crystal; symmetry; system; measured; theory; remark; result
tantalum phosphide (TaP); #187; on the lattice of MoP; -; PET-OMat-S (machine-learned potential); -; single-crystal elastic constant C44 264.3 GPa
Al4In2AsPSb4; #156; -; -; DFT (PBE); doubtful; "single-crystal elastic constant C44 23.74 GPa; Voigt-Reuss-Hill Poisson ratio ν_VRH 0.303; calculated Vickers hardness (empirical relation) 3.338 GPa; longitudinal wave speed cL in a polycrystal 4.224 km/s; transverse elastic wave velocity in the polycrystal 2.244 km/s; elastic Debye temperature θD 242.1 K"
rhombohedral graphite (C); R-3m; started as R-3m (form 1); C (diamond, Fd-3m): Poisson's ratio = 0.07 (CVD); GFN1-xTB (tight binding); -; "single-crystal elastic constant C44 1.07 GPa; Voigt-Reuss-Hill Poisson ratio ν_VRH 0.246"
SnSi7; I-42m; on the lattice of GeSi7; -; GFN1-xTB (tight binding); -; "single-crystal elastic constant C44 51.20 GPa; Voigt-Reuss-Hill Poisson ratio ν_VRH 0.321; longitudinal wave speed cL in a polycrystal 7.249 km/s; transverse elastic wave velocity in the polycrystal 3.725 km/s; elastic Debye temperature θD 441.4 K"
tetragonal GeO2; -; -; C44 = 161.5 GPa (rutile structure, 298 K), Poisson's ratio = 0.256 (rutile, 293 K, Hill average of single-crystal elastic constants, ultrasonic pulse), longitudinal speed of sound = 8.56 km/s (rutile, 293 K, Hill average of single-crystal elastic constants, ultrasonic pulse), transverse speed of sound = 4.9 km/s (rutile, 298 K), Debye temperature = 870 K (tetragonal); PET-OMAD-S+D3(BJ) (machine-learned potential); -; "single-crystal elastic constant C44 151.3 GPa; Voigt-Reuss-Hill Poisson ratio ν_VRH 0.279; longitudinal wave speed cL in a polycrystal 7.996 km/s; transverse elastic wave velocity in the polycrystal 4.428 km/s; elastic Debye temperature θD 698.3 K"
K2IBr; #123; -; -; PET-OMat-S (machine-learned potential); -; "single-crystal elastic constant C44 4.33 GPa; Voigt-Reuss-Hill Poisson ratio ν_VRH 0.268; longitudinal wave speed cL in a polycrystal 2.679 km/s; transverse elastic wave velocity in the polycrystal 1.509 km/s; elastic Debye temperature θD 143.3 K"
tantalum niobium phosphide (TaNbP2); #164; -; -; SevenNet-0 (machine-learned potential); -; single-crystal elastic constant C44 65.24 GPa
barium hafnium telluride (Ba3Hf2Te7); #139; -; -; PET-MAD-S 1.6 (machine-learned potential); -; single-crystal elastic constant C44 9.61 GPa
Ta2NbCN2; P-6m2; -; -; PET-OMat-S (machine-learned potential); -; "single-crystal elastic constant C44 170.8 GPa; Voigt-Reuss-Hill Poisson ratio ν_VRH 0.241; longitudinal wave speed cL in a polycrystal 6.838 km/s; transverse elastic wave velocity in the polycrystal 3.994 km/s; elastic Debye temperature θD 589.5 K"
WZ InP; -; -; InP (F-43m): Poisson's ratio = 0.36, Knoop hardness = 5.4 GPa, longitudinal speed of sound = 5.13 km/s, transverse speed of sound = 3.08 km/s, Debye temperature = 420 K; MACE-MPA-0 (machine-learned potential); -; "single-crystal elastic constant C44 26.49 GPa; Voigt-Reuss-Hill Poisson ratio ν_VRH 0.310; calculated Vickers hardness (empirical relation) 4.264 GPa; longitudinal wave speed cL in a polycrystal 4.758 km/s; transverse elastic wave velocity in the polycrystal 2.495 km/s; elastic Debye temperature θD 278.0 K"
Zn2SnSe2Te; #164; -; -; SevenNet-l3i5 (machine-learned potential); -; "single-crystal elastic constant C44 22.38 GPa; Voigt-Reuss-Hill Poisson ratio ν_VRH 0.344; longitudinal wave speed cL in a polycrystal 3.538 km/s; transverse elastic wave velocity in the polycrystal 1.724 km/s; elastic Debye temperature θD 201.6 K"
Cu; #225; -; C44 = 75 GPa (from elastic measurements), Poisson's ratio = 0.35 (fcc), longitudinal speed of sound = 4700 m/s (mean value), transverse speed of sound = 2270 m/s, or 2.27 km/s (298 K, rolled), Debye temperature = 343 K (compiled low-temperature limit); DFT (PBEsol); -; "single-crystal elastic constant C44 92.13 GPa; Voigt-Reuss-Hill Poisson ratio ν_VRH 0.341; longitudinal wave speed cL in a polycrystal 5.122 km/s; transverse elastic wave velocity in the polycrystal 2.515 km/s; elastic Debye temperature θD 374.2 K"
lithium barium tantalum oxide (Li2BaTa2O7); #139; -; -; MACE-MPA-0+D3(BJ) (machine-learned potential); -; "single-crystal elastic constant C44 82.15 GPa; Voigt-Reuss-Hill Poisson ratio ν_VRH 0.250; longitudinal wave speed cL in a polycrystal 5.354 km/s; transverse elastic wave velocity in the polycrystal 3.090 km/s; elastic Debye temperature θD 442.4 K"
cadmium mercury zinc selenide (Cd2HgZnSe4); #156; -; -; DFT (PBE); -; "single-crystal elastic constant C44 13.50 GPa; Voigt-Reuss-Hill Poisson ratio ν_VRH 0.348; longitudinal wave speed cL in a polycrystal 3.370 km/s; transverse elastic wave velocity in the polycrystal 1.627 km/s; elastic Debye temperature θD 178.3 K"
Zr-V-Mn compound Zr2V3Mn; #166; -; -; MACE-MPA-0 (machine-learned potential); -; "single-crystal elastic constant C44 37.37 GPa; Voigt-Reuss-Hill Poisson ratio ν_VRH 0.365; longitudinal wave speed cL in a polycrystal 5.323 km/s; transverse elastic wave velocity in the polycrystal 2.457 km/s; elastic Debye temperature θD 327.0 K"
FeCr5Se3Te3; #156; -; -; PET-OMat-S (machine-learned potential); -; "single-crystal elastic constant C44 21.50 GPa; Voigt-Reuss-Hill Poisson ratio ν_VRH 0.340; longitudinal wave speed cL in a polycrystal 3.686 km/s; transverse elastic wave velocity in the polycrystal 1.815 km/s; elastic Debye temperature θD 220.6 K"